Al1 Ga1 N1 P1 in Pmm2, no. 25 / LDA (remark: doubtful) / density of states within about 0.2 eV of the Fermi energy 0.038 states/eV per atom
rubidium tantalum niobium oxide (Rb₂TaNbO₆) in Pmm2, no. 25 / SevenNet-l3i5 (machine-learned potential) / compression modulus 63 GPa
hafnium platinum sulfide (HfPtS₄) in P2/m, no. 10 / PBE+D3(BJ) / volume 19.7 A^3/atom
palladium niobium selenide (Pd₃Nb₂Se₈) in Pbam, no. 55, (001)-plane biaxial strain: +1% / PET-MAD-S 1.6 (machine-learned potential) / energy relative to the unstrained structure 0.525 meV/atom / ⟨σ_∥⟩ (tension positive) 0.368 GPa
Ge1 Mn1 S2 in C2/m, no. 12 / PET-OMat-S (machine-learned potential) / formation enthalpy -0.36 eV atom⁻¹
I4 S1 Se1 in Cmmm, no. 65 / rev-vdW-DF2 / lowest optical phonon frequency at Γ (imaginary shown as negative) -150.6 1/cm
Ge1 Si1 in R3̄m, no. 166, (0001)-plane biaxial strain: -2% / GFN1-xTB (tight binding) (remark: without LO-TO splitting) / highest Γ-point phonon frequency 467 1/cm; vs measured: Si0.5Ge0.5 (diamond-type random alloy, Fd-3m): highest zone-centre phonon 490 cm⁻¹ (film, 300 K, Raman scattering)
bismuth niobium selenide (BiNbSe₄), 2D sheet, uniaxially strained in-plane by +1.5%, normal to a shortest lattice vector / PBE / energy relative to the unstrained structure 1.810 meV/atom / in-plane uniaxial stress (+ tensile, − compressive) 0.869 N/m
Hg2 Se1 Te1 in P3m1, no. 156 / PET-OMat-S (machine-learned potential) / stiffness matrix element C44 11.55 GPa / Poisson's ratio (Voigt–Reuss–Hill average) 0.336 / polycrystalline longitudinal sound velocity 2.671 km s⁻¹ / aggregate shear-wave velocity V_S 1.329 km s⁻¹ / Debye temperature (elastic) 137.1 K
In3PAs2 in Pmm2 / r2SCAN / calculated band gap 0.35 eV; vs measured: In3PAs2 (alloy, F-43m): band gap 0.7 eV (0 K, transmission edge and photoluminescence)
Ge1 Se2 Sn1 in P4/mmm, no. 123 / r2SCAN / volume 24.8 A^3/atom
yttrium scandium gallium nitride (YSc₂GaN₄) in Cm, no. 8, under 8 GPa / PBE / directionally averaged hole effective mass (harmonic mean) 0.524 m_0
C6 Si5 Sn1 in P3m1, no. 156 / GFN1-xTB (tight binding) / stiffness matrix element C13 82.83 GPa / stiffness matrix element C33 425.7 GPa / stiffness matrix element C44 96.18 GPa
rock salt potassium iodide / SevenNet-0+D3(BJ) (machine-learned potential) / volume 43.2 A^3/atom; vs measured: volume 44.09 Å³/atom (diffraction)
potassium rubidium chromium oxide (KRbCr₂O₃) in R3̄m, no. 166, under 3 GPa / HSE06 / calculated band gap 0.00 eV
Ge1 O4 Ti1 in P312, no. 149, (0001)-plane biaxial strain: +1% / r2SCAN / relative change in the (0001) interplanar spacing -0.304 %
WMoS3Se in P3m1, +1.6% biaxial strain in the (0001) plane, other dimensions held / PBE+D3(BJ) / mean nearest-neighbour (NN) spacing 2.438 Å / shortest Se–neighbor distance in the first coordination shell 2.536 Å / longest center-to-vertex distance in the Se coordination polyhedron 2.536 Å
intermetallic TiTaRu₂ in P4/mmm, no. 123 / r2SCAN / density of states within about 0.2 eV of the Fermi energy 0.750 states/eV per atom / mean Fermi speed 3.294 10⁵ m/s
intermetallic MnCo₈Ni in P3m1, no. 156 / PBEsol (remark: doubtful) / magnetic moment 1.12 Bohr magnetons per atom
sodium nickel vanadium oxide (Na₄NiV₂O₆) in C2/m, no. 12 / PBE+U / magnetic moment 0.00 Bohr magnetons per atom
columbium in Fm3̄m, no. 225 / PBEsol / volume 18.1 A^3/atom; vs measured: Nb (Im-3m): volume 18.07 Å³/atom (diffraction)
Cl8 Ge3 in P2₁/c, no. 14, uniaxial strain ∥ [010]: +1.6% / rev-vdW-DF2 / energy relative to the unstrained structure 0.637 meV/atom / uniaxial stress (tension positive) 0.487 GPa
rock salt indium monoantimonide in Fm3̄m, no. 225, +1.5% biaxial strain parallel to (001), zero out-of-plane strain / LDA (remark: without LO-TO splitting) / highest Γ-point phonon frequency 113 1/cm; vs measured: unstrained InSb (zinc blende, F-43m): highest zone-centre phonon 180 cm⁻¹ (Raman spectroscopy)
W3VS7Se in P3m1, +2.4% biaxial strain in the (0001) plane, other dimensions held / PBE+D3(BJ) / density of states within about 0.4 eV of the Fermi energy 0.170 states/eV per atom / spin polarization near E_F -27.62 % / largest atomic spin magnetic moment 0.722 μ_B / energy relative to the unstrained structure 16.46 meV/atom / ⟨σ_∥⟩ (tension positive) 6.159 GPa
silver yttrium bromide (Ag₃YBr₆) in Fm3̄m, no. 225, in the Na₃YBr₆ lattice / PBEsol (remark: doubtful: the gap is so narrow that the bands may be inverted) / CBM effective mass 0.30 m_0
lithium molybdenum oxide (LiMo₂O₄) in Fd3̄m, no. 227 / PBEsol / lattice parameter a 8.284 Å / density ρ 6.143 g/cc / mean nearest-neighbour (NN) spacing 1.876 Å
yttrium scandium aluminum nitride (Y₂ScAlN₄) in P2/m, no. 10 / PET-OMAD-S (machine-learned potential) / arithmetic mean of the Voigt and Reuss shear moduli 109.0 GPa / Hill Young's modulus E_H 271.7 GPa / Poisson's ratio (Voigt–Reuss–Hill average) 0.247 / polycrystalline longitudinal sound velocity 7.844 km s⁻¹ / aggregate shear-wave velocity V_S 4.550 km s⁻¹ / Debye temperature (elastic) 655.6 K
BaPbH4 in P-6m2 / PET-OMat-S (machine-learned potential) (remark: without LO-TO splitting) / highest Γ-point phonon frequency 1080 1/cm
NbMoS2Se2, sheet / LDA / density of states within about 0.2 eV of the Fermi energy 0.680 states/eV per atom
Bi1 S3 Sb1 in C2, no. 5, (100)-plane biaxial strain: +1.2% / r2SCAN / calculated band gap 1.51 eV
tantalum molybdenum vanadium carbide (Ta₃MoVC₅) in R3m, no. 160, (112̄0)-plane biaxial strain: +0.5% / LDA (VWN) / density of states within about 0.2 eV of the Fermi energy 0.454 states/eV per atom
Br1 Cs1 I1 K1 in P4mm, no. 99, (100)-plane biaxial strain: -1% / PBEsol / lowest optical phonon frequency at Γ (imaginary shown as negative) 22.66 1/cm / average high-frequency dielectric constant 2.747 / direction-averaged n(0) 1.657